{"formula": "Ba2TlO3Br", "sg": "P4/nmm", "xc": "MACE-MPA-0+D3(BJ) (machine-learned potential)", "V/N [Å3/atom]": 22}
{"formula": "Li6S2Se", "sg": "I4/mmm", "xc": "optB88-vdW", "V/N [Å3/atom]": 16}
{"formula": "ZrV3B4", "sg": "Pmm2", "case": "on the lattice of ZrTa3B4", "xc": "GGA-PBEsol", "electron-phonon coupling strength λ": 0.320, "electron mean free path λ (300 K) [nm]": 4.877}
{"formula": "ordered Sc0.5In0.5N", "sg": "P2/m", "xc": "GGA-PBEsol", "ΔE_f [eV atom⁻¹]": -0.9}
{"formula": "Ga5Sb3N6As2", "sg": "P3m1", "xc": "HSEsol", "remark": "doubtful: this method may have relaxed the cell to another structure than the given one", "average DOS within approximately ±0.4 eV of the Fermi level [states/eV per atom]": 0.203}
{"formula": "LaPb2", "sg": "I41/amd", "xc": "r²SCAN", "average DOS within approximately ±0.2 eV of the Fermi level [states/eV per atom]": 0.527}
{"formula": "Ta2HfCN2", "sg": "Immm", "xc": "GGA-PBEsol", "theoretical energy gap [eV]": 0.0}
{"formula": "Ga2Cu3Y", "sg": "Cmmm", "xc": "r²SCAN", "electron-phonon coupling strength λ": 0.349, "electron mean free path λ (300 K) [nm]": 10.33}
{"formula": "In2Te5", "sg": "C2/m", "xc": "LDA", "K_0 [GPa]": 32}
{"formula": "ordered InAs0.5Sb0.5", "sg": "Cm", "xc": "r²SCAN", "average nearest-neighbor distance around As (CN = 4) [Å]": 2.670}
{"formula": "La2GaTe", "sg": "P4/mmm", "xc": "HISS", "theoretical energy gap [eV]": 0.0}
{"formula": "PtK2Te2", "sg": "Immm", "xc": "GGA-PBEsol", "theoretical minimum direct energy gap [eV]": 1.243}
{"formula": "P2O2Te", "sg": "I4/mmm", "xc": "RPA@r2SCAN", "ΔE_f [eV atom⁻¹]": -0.1}
{"formula": "ordered Hg0.25Mg0.75S", "sg": "P-4m2", "xc": "GGA-PBEsol", "K_0 [GPa]": 59}
{"formula": "Sn2CuAu2Ni", "sg": "Immm", "case": "at 8 gigapascals", "xc": "rev-vdW-DF2", "V/N [Å3/atom]": 17}
{"formula": "TiRuCuSn", "sg": "I-4m2", "xc": "PET-OMAD-S (machine-learned potential)", "Voigt–Reuss–Hill shear modulus [GPa]": 37.94, "Hill-averaged Young's modulus [GPa]": 105.8, "c11 [GPa]": 206.9, "c12 [GPa]": 133.9, "c13 [GPa]": 159.5, "c33 [GPa]": 194.4}
{"formula": "CaF2", "sg": "Fm-3m", "case": "applied [110]–[001] shear of +2.25%", "xc": "r²SCAN", "low-frequency dielectric constant": 7, "lab value": "unstrained CaF2 (fluorite, Fm-3m): static permittivity = 6.81"}
{"formula": "InZnNO", "sg": "Pmc2_1", "xc": "GGA-PBEsol", "remark": "without LO-TO splitting", "ω_max(Γ) [cm⁻¹]": 563}
{"formula": "ZnSnS2", "sg": "C2", "xc": "GGA-PBEsol", "ΔE_f [eV atom⁻¹]": -0.5}
{"formula": "ordered GeS0.5Te0.5", "sg": "Cm", "case": "-0.5% (001) biaxial strain", "xc": "PET-MAD-S 1.6 (machine-learned potential)", "remark": "doubtful: it relaxed to a cell whose proportions differ from the given one's by over 8%", "E_strained − E_unstrained [meV/atom]": 0.209, "average in-plane stress (tensile positive) [GPa]": -0.257}
{"formula": "ordered BaS0.5Se0.5", "sg": "P4/mmm", "case": "lattice parameters set to Sr2SSe values", "xc": "GGA-PBEsol", "remark": "without LO-TO splitting", "ω_max(Γ) [cm⁻¹]": 198}
{"formula": "ordered Mg0.75Zn1.25Ge", "sg": "P-43m", "xc": "GGA-PBEsol", "remark": "doubtful: the cell and its end members may not have kept one structure", "mixing enthalpy with respect to Fm-3m Mg2Ge and Fm-3m Zn2Ge [meV/atom]": -8.646}
{"formula": "Ag2KSbSe4", "sg": "I-42m", "case": "+1% (100) biaxial strain", "xc": "GGA-PBEsol", "average DOS within approximately ±0.2 eV of the Fermi level [states/eV per atom]": 0.036, "E_strained − E_unstrained [meV/atom]": 0.364, "average in-plane stress (tensile positive) [GPa]": 0.202}
{"formula": "NaCl-type CdSe", "case": "+1% (001) biaxial strain", "xc": "GGA-PBEsol", "remark": "without LO-TO splitting", "ω_max(Γ) [cm⁻¹]": 112, "lab value": "unstrained CdSe (wurtzite, P63mc): zone-centre TO phonon = 166.5 cm⁻¹ (single crystal, A1)"}
{"formula": "TaCr2", "sg": "Fd-3m", "case": "+2.25% biaxial strain in the (111) plane", "xc": "GAM", "remark": "without LO-TO splitting", "ω_max(Γ) [cm⁻¹]": 415}
{"formula": "ZnSe", "sg": "P3m1", "case": "+1% (0001) biaxial strain", "xc": "HSE06", "theoretical minimum direct energy gap [eV]": 2.365, "lab value": "unstrained ZnSe (F-43m): band gap = 2.67 eV (300 K, direct)"}
{"formula": "Ga5Al3P8", "sg": "P3m1", "xc": "PET-OMat-S (machine-learned potential)", "remark": "without LO-TO splitting", "ω_max(Γ) [cm⁻¹]": 450}
{"formula": "Ca4PCl5", "sg": "C2/m", "xc": "HSE06", "ΔE_f [eV atom⁻¹]": -2.3}
{"formula": "Al2ZnSe4", "sg": "P-42m", "xc": "HSE06", "theoretical minimum direct energy gap [eV]": 3.086, "lab value": "Al2ZnSe4 (I-4): band gap = 3.52 eV (13 K, optical energy gap)"}
{"formula": "H2BiSbS4", "sg": "Cm", "xc": "LDA", "remark": "doubtful: it includes the strain energy of another functional's geometry", "ΔE_f [eV atom⁻¹]": -0.3}
{"formula": "AlTaZrC", "sg": "P-6m2", "xc": "r²SCAN", "ΔE_f [eV atom⁻¹]": -0.7}
{"formula": "ordered In0.5Ga0.5As0.75Sb0.25", "sg": "P3m1", "case": "uniaxial strain ∥ [1-100]: +1.6%, transverse dimensions constant", "xc": "GGA-PBEsol", "E_strained − E_unstrained [meV/atom]": 1.937, "uniaxial tensile stress (negative in compression) [GPa]": 1.411}